According to r²SCAN, Rb2ZrAs2 (space group P-4m2) has a clamped-ion dielectric permittivity ε(∞) of 7.67.
According to Boltzmann equation in PET-MAD, on a structure that the potential relaxed and DFT didn't, Ca3CdCo8O16 (space group Pm) (temperature: 300) has an off-diagonal fraction κOD/κL at 300 K (phonon Boltzmann transport, MLFF) of 2.36 %, a relative weight of the four-phonon channel in the scattering of phonons that carry heat, from MLIP-based Boltzmann transport at 300 K of 3.5 %, a Λ at κ_cum/κL = 0.5 (MLP-based phonon BTE, 300 K) of 35.1 nm, a lattice contribution to the a-axis thermal conductivity at 300 K (MLFF + BTE) of 8.65 W/m·K, a BTE-calculated LTC along the b axis at 300 K using a machine-learning force field (MLFF) of 33.59 W/m·K and a c-axis phonon thermal conductivity κph at T = 300 K (Boltzmann transport equation, MLFF) of 10.28 W/m·K.
At the phonons at Γ and the response to a field (r2SCAN) level, tetragonal CsN3 (space group I4/mcm) (temperature: 600, bands: hse06, carriers: holes, doping: 19) shows an ε_static as supplied to AMSET of 5.7 and a polar phonon effective energy ħω_eff of 20 meV.
According to r²SCAN, Cs2WO4 (space group C2/m) has a theoretical band gap of 5.38 eV.
According to Boltzmann equation in r2SCAN, Al2Ti3Si2O13 (space group P312) (temperature: 300) has an average lattice thermal conductivity at 300 K (r2SCAN) of 8 W/m·K, a smallest eigenvalue of the κL tensor at 300 K (r2SCAN-BTE) of 6.55 W/m·K, a lattice thermal conductivity anisotropy ratio κ_max/κ_min at 300 K (BTE, r2SCAN) of 1.34, a mean relative phonon linewidth at 300 K (BTE, r2SCAN) of 2.10 % and a relative coherence contribution to the lattice thermal conductivity at 300 K (BTE, r2SCAN) of 8.00 %.
According to r2SCAN+rVV10, InGaSe3 (space group P61) has a crystal density of 5.27 g/cm^3, a decomposition energy (negative if stable) of -10 meV/atom and an E_coh of 3.45 eV/atom.
According to r2SCAN+rVV10, In2TiS5 (space group P-1) has a G of 23 GPa and an E-modulus of 62 GPa.
According to HSE06, GeBr2 (space group P42/mnm) has a V/N of 30.8 Å³ per atom. In experiments on GeBr2 (P21/c), the volume is 30.49 Å³/atom (diffraction).
According to Meep, on r2SCAN+U, MoReO6 (space group Fm-3m) has a wire-grid polarizer extinction ratio at 248 nm of 17.1 dB and a wire-grid polarizer transmittance at 248 nm of 44 %.
At the r²SCAN level, NiPb2 (space group P42/mnm) shows a width of the hyperbolic energy window of 0.00 eV, a CIELAB chroma C*ab of 2, a lightness L* of 84, an a* (redness/greenness) of -1, a CIE b* of -1 and a lowest of the three principal plasma energies of 5.15 eV.
At the Boltzmann equation in PET-OMat, on a structure that the potential relaxed and DFT didn't level, CeHf7O16 (space group P2) (temperature: 300) shows an orientationally averaged κph at T = 300 K from the BTE with MLIP force constants of 5.36 W/m·K, a lattice contribution to the thermal conductivity at 300 K, maximum over all directions (Boltzmann transport, machine-learnt potential) of 5.75 W/m·K, a lowest directional lattice thermal conductivity at 300 K from the Boltzmann transport equation with a machine-learning interatomic potential of 4.93 W/m·K, a κL anisotropy (max/min) at 300 K from the phonon BTE with an ML potential of 1.17, a MLIP-BTE average κ_lat at 300 K with no isotope scattering of 5.37 W/m·K and a mean relative phonon linewidth at 300 K (BTE, machine-learning potential) of 1.97 %.
At the r2SCAN+rVV10 level, As2Se3 (space group C2) shows a V/N of 26.7 Å³ per atom. When As2Se3 (P21/c) is measured, the volume is 25.62 Å³/atom (diffraction).
At the r²SCAN level, CaSc2O3 (space group Immm) shows an E_f of -3.10 eV/atom.
According to r2SCAN+rVV10, the (111) facet of La2BiTe3 (space group P-4m2) has a surface energy of 0.62 J m-2.
At the r²SCAN level, the (100) facet of Cs6Al4O8(O2) (space group Imm2) shows a surface energy of 0.14 J m-2.
According to r2SCAN+U, MnRhO4 (space group I41md) has an E_f of -1.42 eV/atom.
At the HSEsol level, Mg2ZnN2 (space group I4/mmm) shows a theoretical smallest direct band-gap energy Eg,dir of 3.29 eV, a crystal density of 3.01 g/cm^3 and a decomposition energy (negative if stable) of 10 meV/atom.
According to r2SCAN+U with the gap of HSE06, with independent particles, Mg2CrTa2O8 (space group P-1) has a 193 nm k value of the film of 0.21 and an index of refraction of the film at 193 nm of 2.46.
According to r²SCAN, Tl2BiSb (space group Fm-3m) has a signed spin polarisation of the current (majority +, minority −) of 0.00 %, a minimum plasma frequency over all directions of 7.99 eV, an intraband plasma frequency maximised over crystal directions of 7.99 eV, a resistivity–mean free path product of 9.0 10⁻¹⁶ Ω m², a best-axis resistivity scaling figure of merit ρ0 × λ of 9.0 10⁻¹⁶ Ω m² and a ρ0λ along the worst transport axis of 9.0 10⁻¹⁶ Ω m².
At the r2SCAN+rVV10 level, Ta9IrSb2 (space group P42/mmc) shows a bulk modulus B of 218 GPa.
According to r²SCAN, TiTa5B12 (space group R-3m) has a theoretical band gap of 0.00 eV.
At the HSE06 level, NaAuS (space group Ccc2) (temperature: 300) shows a phonon thermal conductivity in the direction of highest conductivity at 300 K from HSE06 Boltzmann transport calculations of 1.10 W/m·K, an isotopically pure mean κL at 300 K (HSE06, BTE) of 0.93 W/m·K, a Γ_4ph/Γ_total of heat-carrying modes (300 K, BTE, HSE06) of 13.0 %, a mean free path above which phonons carry half of the heat at 300 K (Boltzmann transport, HSE06) of 26.4 nm, a lattice thermal conductivity κa at 300 K (Boltzmann transport, HSE06 hybrid functional) of 0.85 W/m·K and a bb component of the lattice thermal conductivity tensor at 300 K (BTE with HSE06 force constants) of 1.10 W/m·K.
At the HSE06 level, Mg3GeTe (space group P3m1) shows a theoretical band gap of 0.89 eV.
At the r²SCAN level, the (0001) facet of KZrS2 (space group R-3m) shows a surface energy of 0.54 J m-2.
At the r2SCAN+U level, the (10-14) facet of MgFeScO4 (space group R3m) shows a surface energy of 1.47 J m-2.
According to Boltzmann transport at a constant relaxation time (r2SCAN's bands fitted to HSE06's, with spin-orbit coupling), delafossite CuGaO2 (space group R-3m) (temperature: 600, bands: hse06, doping: 21) has a (S²σ)_max for hole doping (CRTA, τ = 10 fs, T = 600 K) of 87.1 μW/(cm K²), a maximum p-type power factor along the best axis at 600 K (τ = 10 fs) of 118.0 μW/(cm K²) and a ratio of the maximum p-type power factor along the best axis to the worst-axis power factor at the same carrier concentration and 600 K of 4.6.
At the r²SCAN level, Zn8Zr7TiN16 (space group Pm) shows a G of 46 GPa and an E-modulus of 126 GPa.
According to PBEsol, LiSc4B4O2N (space group P-3m1) has an E_f of -1.78 eV/atom.
According to r²SCAN, Li2Cd3Cl8 (space group C2/m) has a crystal density of 3.40 g/cm^3, a decomposition energy (negative if stable) of 14 meV/atom and an E_coh of 2.87 eV/atom.
At the PBEsol level, Cs6HgTl6Ge6 (space group R-3) shows a crystal density of 6.10 g/cm^3 and a decomposition energy (negative if stable) of 69 meV/atom.
At the r2SCAN, harmonic level, TiNi4H (space group Cmmm) shows a lowest zone-centre optical mode frequency calculated with r2SCAN (negative if imaginary) of 45 cm-1, an ω_max(Γ) (r2SCAN, no LO-TO splitting) of 882 cm-1, a lowest r2SCAN phonon frequency at zone-boundary points q = G/2 (negative if imaginary) of 22 cm-1, a r2SCAN imaginary soft-mode frequency (most negative value, 0 if none) of 0 cm-1, a r²SCAN maximum phonon frequency ω_max of 989 cm-1 and a mean vibrational frequency from the r²SCAN functional of 294 cm-1.
At the r²SCAN level, Cs2BaPbCl6 (space group P21/c) shows a clamped-ion permittivity ε∞ computed with the r2SCAN functional of 2.83.